Simulation summary

[DFT (r2SCAN)] vanadium disulfide in P42/mnm, tetragonal: D(E) averaged from about 0.2 eV below to about 0.2 eV above EF = 0.808 states/eV per atom
[DFT (PBEsol)] RhCoRu2Ni2 in Cm, at 16 GPa: volume per atom = 11.4 A^3/atom
[DFT (PBEsol)] Li3AsSSe3 in Cm, monoclinic: calculated density = 3.373 g/cm³, average nearest-neighbor distance ⟨dNN⟩ = 2.329 Å, lattice parameter along the a axis = 8.308 Å, lattice parameter b = 8.344 Å, lattice parameter c = 6.593 Å, conventional unit cell angle β = 128.2 °
[BEEF-vdW] CoNi2Sn8 in P-1, triclinic: volume per atom = 23.0 A^3/atom
[WC] CaZrIrAl in F-43m, cubic (remark: without LO-TO splitting): highest optical phonon frequency at Γ = 303 1/cm
[SevenNet-0 (machine-learned potential)] MnP-type ruthenium monophosphide: volume per atom = 14.2 A^3/atom
[DFT (r2SCAN)] ScSiGeTaO8 in I-4m2, +1.6% biaxial strain in the (001) plane: directional harmonic mean hole mass ⟨1/mh*⟩⁻¹ = 2.686 m_0, ΔE vs. the undeformed cell = 5.939 meV/atom, avg. in-plane stress (+ = tension) = 5.764 GPa
[PBEsol+DMFT] TiZn2Al5 in C2/m, +2% biaxial strain in the (010) plane, other dimensions held: largest persistent d-electron local moment in the paramagnet = 0.113 Bohr magnetons, max. instantaneous d moment = 1.674 Bohr magnetons, m*/m_band = 1.069
[optB88-vdW] cubic antiperovskite Sr3SnO, sheared by +4.5% between the [110] and [001] axes: theoretical energy band gap = 0.00 eV
[PET-MAD-S 1.6 (machine-learned potential)] TaW7 in Cmmm, orthorhombic: formation energy per atom = -0.04 eV/atom
[PBEsol+DMFT] CoAu5 in P4/mmm, tetragonal, under biaxial strain of +1.5% in the (001) plane: largest persistent d-electron local moment in the paramagnet = 1.763 Bohr magnetons, max. instantaneous d moment = 1.919 Bohr magnetons
[TM] hcp iron in P63/mmc, hexagonal: volume per atom = 9.9 A^3/atom; vs experiment: Fe (Im-3m): volume 11.78 Å³/atom (diffraction)
[DFT (r2SCAN)] Ni3In2 in Fddd, orthorhombic: formation energy per atom = 0.13 eV/atom
[PET-OMat-S (machine-learned potential)] LuScSb in I4/mmm, tetragonal: formation energy per atom = -0.75 eV/atom
[MACE-MPA-0 (machine-learned potential)] Mn3As in P6322 (remark: not the ground state; doubtful: it relaxed to a cell whose proportions differ from the given one's by over 8%): volume per atom = 14.6 A^3/atom
[AM05] TaV2Ni6Cd3 in Cmmm, orthorhombic: D(E) averaged from about 0.4 eV below to about 0.4 eV above EF = 0.840 states/eV per atom
[DFT (PBEsol)] BaGa2HfO6 in R-3, rhombohedral: C13 = 48.07 GPa, C33 = 163.0 GPa, C44 = 25.97 GPa, Poisson's ratio (Hill) = 0.311, polycrystalline longitudinal elastic wave velocity vl = 5.256 km s⁻¹, vt (polycrystal) = 2.754 km s⁻¹
[DD-r2SCANH] Be2CuScTe4 in I-42m: theoretical energy band gap = 1.95 eV
[LC-ωPBE] Ba4Ta2O9 in P63/m: theoretical energy band gap = 10.98 eV
[hybrid DFT (HSE06)] Be2HgSe3 in Cc, monoclinic: theoretical energy band gap = 2.59 eV
[DFT (LDA)] C3H5ClN2S in P21/c (remark: doubtful: it includes the strain energy of another functional's geometry): formation energy per atom = -0.27 eV/atom
[HSE06+D3(BJ)] C14H22Cl2Cu2N4O2 in P-1, triclinic, P = 2 GPa: volume per atom = 8.4 A^3/atom; vs experiment: C14H22Cl2Cu2N4O2 (P-1) at ambient pressure: volume 9.98 Å³/atom (293 K, diffraction)
[DFT (r2SCAN)] SrMoS4 in I41/amd, tetragonal, under biaxial strain of +3% in the (001) plane: volume per atom = 30.5 A^3/atom
[HSE06+D3] Ag2TeI6 in R-3: electron effective mass m* = 1.31 m_0